First-principles data

According to r2SCAN, monoclinic Y3GeSe2 (C2/m) has an atomic volume of 24.6 Å³ per atom.
At the PET-MAD-S 1.6 (machine-learned potential) level, monoclinic Li2CdSnSeSTe2 (Cm) shows an atomic volume of 28.4 Å³ per atom.
At the r2SCAN level, AlIn6GaN8 (P3m1) shows a ΔEf of -0.28 eV/atom.
At the HSE06 level, rhombohedral SrSnF6 (R-3) shows a conduction-band effective mass of 0.67 mₑ.
At the DD-RSH-CAM level, hexagonal Rb2NaP (P6_3/mmc) (+1.5% biaxial strain in the (0001) plane) shows a theoretical minimum vertical band gap of 1.115 eV.
At the r2SCAN level, WO2 (Fm-3m) (at 5 GPa) shows a lattice constant a of 4.894 Å, a density of 12.23 g/cm^3, an average nearest-neighbor distance ⟨dNN⟩ of 2.119 Å, a d_min(O–first shell) of 2.119 Å, a d_max from O to its first coordination shell of 2.119 Å and a relative change in volume ΔV/V0 of -1.478 %. When WO2 (P21/c) at ambient pressure is measured, the density is 11.05 g/cm³.
At the MACE-MPA-0 (machine-learned potential) level, orthorhombic GaNbO4 (gallium niobate) (Cmcm) shows a bulk modulus of 75 GPa.
At the r2SCAN level, Ta2WNb (F-43m) shows a theoretical E_gap of 0.00 eV.
According to r2SCAN, tetragonal Cs2GeF2Cl4 (I4/mmm) (+1% biaxial strain in the (001) plane) has a lattice constant a of 7.125 Å, a c-axis lattice parameter of 10.21 Å, a density of 3.320 g/cm^3, an average nearest-neighbor distance ⟨dNN⟩ of 2.426 Å, a d_min(Ge–first shell) of 1.798 Å and a d_max from Ge to its first coordination shell of 1.798 Å.
According to RPA@r2SCAN, cubic IrRhCdGa (F-43m) has a ΔEf of -0.26 eV/atom.
At the r2SCAN+D3(BJ)-ATM level, trigonal MgCd2Zn3Te6 (P3m1) shows a conduction-band effective mass of 0.12 mₑ.
At the r2SCAN level, orthorhombic In6PAs5 (C222) shows a ΔEf of -0.39 eV/atom.
At the PET-OMat-S (machine-learned potential) level, MnTiF6 (R-3) (remark: without LO-TO splitting) shows a highest-frequency Γ mode without LO–TO splitting of 617 cm⁻¹.
According to PBEsol, orthorhombic ZrIr2 (Cmmm) has a ΔEf of -0.79 eV/atom.
According to LDA+SOC, dhcp palladium has an average DOS within approximately ±0.2 eV of the Fermi level of 2.065 states/eV per atom and a Fermi-surface average of vF of 2.436 10⁵ m/s.
At the PBEsol level, Cu2CdGeSe3Te (Cm) (+1% uniaxial strain along [010], other dimensions held) (remark: without LO-TO splitting) shows a highest-frequency Γ mode without LO–TO splitting of 247 cm⁻¹.
According to HISS, tetragonal BaAg3Pb (I4mm) has a theoretical E_gap of 0.00 eV.
According to r2SCAN+rVV10, MgB2C2 (Pnnm) has a theoretical E_gap of 1.58 eV.
According to HSE06, Zr3TiSi4 (Pm) has a theoretical E_gap of 0.00 eV.
According to MS-B86bl, monoclinic AlB3N4 (Cm) (-0.8% uniaxial strain along [100]) has a theoretical minimum vertical band gap of 3.428 eV.
According to PET-MAD-S 1.6 (machine-learned potential), trigonal BaPbSO6 (P312) has an atomic volume of 14.6 Å³ per atom.
According to PBEsol, cubic RuCoGaGe (F-43m) has a bulk modulus of 212 GPa.
At the HSE03 level, tetragonal NiAg8 (I4/mmm) shows an average DOS within approximately ±0.2 eV of the Fermi level of 0.263 states/eV per atom.
According to r2SCAN, TaNbCrRu (P4mm) has an average DOS within approximately ±0.2 eV of the Fermi level of 0.342 states/eV per atom and a Fermi-surface average of vF of 4.206 10⁵ m/s.
According to HSE06, Al2AsSb (I-42d) (-1.2% biaxial strain in the (001) plane) has a theoretical E_gap of 1.82 eV.
At the WC level, trigonal Co2In3 (P-3m1) shows a magnetic moment of 0.13 μ_B/atom.
According to r2SCAN+D3(BJ), tetragonal XeBr2 (xenon dibromide) (I4/mmm) (remark: without LO-TO splitting) has a highest-frequency Γ mode without LO–TO splitting of 298 cm⁻¹.
At the r2SCAN level, rhombohedral SrBiO3 (R-3) shows a ΔEf of -1.97 eV/atom.
According to WC, Y3PtAl3Si2 (P-62m) has a ΔEf of -0.93 eV/atom.
According to HISS, tetragonal TiAl3 (titanium trialuminide) (P4/mmm) has a theoretical E_gap of 0.00 eV. Experimentally, TiAl3 (phase not stated) has a band gap of 0 eV (metallic, no gap).
According to mBEEF, α-tin(II) sulfide (Pnma) (+2.4% biaxial strain in the (010) plane) has a theoretical minimum vertical band gap of 1.716 eV. In experiments on unstrained SnS (orthorhombic alpha, Pnma), the smallest direct gap is 1.5 eV.
At the HSE06 level, monoclinic Ca2HfNbSb4 (P2/m) shows a ΔEf of -0.66 eV/atom.